First-principles data

Crystal  Space group  System  experimental value  Method  Remark  Result
SrRuGe3  I4mm  -  -  AM05  -  formation energy per atom -0.42 eV/atom
Fe2Co3Ni  P4mm  -  -  HSE06 hybrid DFT  -  V/N 11.6 Å³ per atom
In3As2  R-3m  -  -  DFT (PBEsol)  without LO-TO splitting  highest-frequency Γ mode without LO–TO splitting 146 1/cm
PoGa2S4  I4/m  +1.2% (001) biaxial strain  -  r²SCAN+rVV10  -  elastic strain energy 0.997 meV atom⁻¹; mean biaxial stress (tension positive) 0.542 GPa
CaFe2Si2  I4/mmm  uniaxial strain ε = -2% along [100]  -  r2SCAN meta-GGA  -  magnetic moment per atom 0.80 μB per atom
Pb4HgS2Se3  R3m  -  -  optB88-vdW  -  electron effective mass 0.11 m0
MgZnIn4O8  F-43m  uniaxial strain ε = -1.5% along [111]  -  PET-OMAD-S (machine-learned potential)  -  elastic strain energy 1.609 meV atom⁻¹; uniaxial stress (tension positive) -2.703 GPa
Zr2TaRh  P4/mmm  same cell size and shape as Ti2TaRh  -  r2SCAN meta-GGA  -  mean density of states in a window of roughly ±0.2 eV centred on EF 0.736 states/eV per atom; average vF 4.674 10⁵ m/s; directionally averaged bare plasma frequency 5.897 eV; Drude ħω_p (ab-plane component) 6.387 eV; c-axis unscreened plasma energy 4.769 eV; directionally averaged resistivity–mean free path product 8.261 10⁻¹⁶ Ω m²
PbSi3CGe3  Pmm2  +3.6% biaxial (100) strain at constant perpendicular cell length  -  vdW-DF3-opt2  -  mean density of states in a window of roughly ±0.2 eV centred on EF 0.048 states/eV per atom; elastic strain energy 28.23 meV atom⁻¹; mean biaxial stress (tension positive) 5.585 GPa
TlHSe  Pm  -  -  DFT-LDA  doubtful: the gap is so narrow that the bands may be inverted  direction-averaged hole mass mh (harmonic mean) 0.198 m0
Sr2In  I4/mmm  -  -  r2SCAN meta-GGA  -  formation energy per atom -0.39 eV/atom
TiMn2O6  P-31m  -  -  SevenNet-0 (machine-learned potential)  not the ground state  V/N 9.9 Å³ per atom
HfW2O8  P-3m1  -0.8% (0001) biaxial strain  -  HSE06+D3  without LO-TO splitting  highest-frequency Γ mode without LO–TO splitting 1090 1/cm
InSb2  P-3m1  -  -  DFT (PBEsol)  -  mean density of states in a window of roughly ±0.2 eV centred on EF 0.544 states/eV per atom; average vF 10.03 10⁵ m/s; directionally averaged bare plasma frequency 8.418 eV; Drude ħω_p (ab-plane component) 8.179 eV; c-axis unscreened plasma energy 8.877 eV; directionally averaged resistivity–mean free path product 8.602 10⁻¹⁶ Ω m²
CaMgZn2Al  I-4m2  -  -  rVV10  -  mean density of states in a window of roughly ±0.2 eV centred on EF 0.507 states/eV per atom
ZnInAlSeTe3  P1  -  -  HSE12  without LO-TO splitting  highest-frequency Γ mode without LO–TO splitting 340 1/cm
SbI3Br2Cl6  P-1  6 GPa  -  r²SCAN+D4  -  computed minimum direct band gap 1.097 eV
HgMn3STe3  Amm2  same cell size and shape as HgZn3STe3  -  PBEsol+DMFT  -  largest long-lived d-shell local moment in the paramagnetic state 4.264 Bohr magnetons; largest instantaneous d-shell magnetic moment 4.324 Bohr magnetons
Ca3AlGaAs4  C2  -  -  r2SCAN meta-GGA  -  static dielectric constant κ 19.0
Ba5SrB2P2O6  P-6m2  -  -  MACE-MPA-0 (machine-learned potential)  -  V/N 21.7 Å³ per atom
ZrRh2Ag  P4/mmm  -  -  DFT (PBEsol)  -  V/N 15.6 Å³ per atom
Cu2In2SnSb  P-4m2  -  -  DFT (PBEsol)  -  lowest zone-center optical phonon frequency (negative if imaginary) 60.50 1/cm; phonon contribution to the basal-plane electrical resistivity at 300 K 10.27 μΩ·cm; phonon-limited resistivity along the c axis at 300 K 9.907 μΩ·cm; λep 0.377; mean free path le of conduction electrons at 300 K 12.39 nm
Cu2GeSSe2  Cmc21  -1.2% (010) biaxial strain  -  MACE-MPA-0 (machine-learned potential)  -  lowest zone-center optical phonon frequency (negative if imaginary) 46.24 1/cm
SrLu2S2H4  I4/mmm  -  -  AM05  -  V/N 14.2 Å³ per atom
AlClIBr  P1  -  -  HSE06+D3(BJ)  -  V/N 27.6 Å³ per atom
B2 RhHf  -  -  -  r²SCAN+SOC  -  mean density of states in a window of roughly ±0.2 eV centred on EF 0.869 states/eV per atom
SiCl4  I-42m  -  -  r²SCAN+D3(BJ)  without LO-TO splitting  highest-frequency Γ mode without LO–TO splitting 593 1/cm
ordered Sr0.75Ca0.25O  Pm-3m  -  -  HSE06 hybrid DFT  -  lattice constant a 5.087 Å; volumetric mass density 4.629 g/cc; average distance from each atom to its closest neighbor 2.543 Å; shortest bond length from Ca to its first coordination sphere 2.543 Å; largest Ca–ligand distance in the first coordination shell 2.543 Å
beta-Sn  I41/amd  +1.5% uniaxial strain along [110]  -  r2SCAN meta-GGA  -  mean density of states in a window of roughly ±0.2 eV centred on EF 0.448 states/eV per atom; average vF 13.28 10⁵ m/s; directionally averaged bare plasma frequency 8.996 eV; directionally averaged resistivity–mean free path product 8.763 10⁻¹⁶ Ω m²; elastic strain energy 1.284 meV atom⁻¹; uniaxial stress (tension positive) 0.887 GPa
MoN2  Fd-3m  -  -  rev-vdW-DF2  -  formation energy per atom -0.04 eV/atom
MgMn2O3  C2/m  -  -  WC  -  magnetic moment per atom 0.00 μB per atom
10H-ZnS  -  +0.75% (11-20) biaxial strain  unstrained ZnS (F-43m): highest zone-centre phonon = 276.9 cm⁻¹ (inelastic neutron scattering at room temperature)  DFT (PBEsol)  without LO-TO splitting  highest-frequency Γ mode without LO–TO splitting 335 1/cm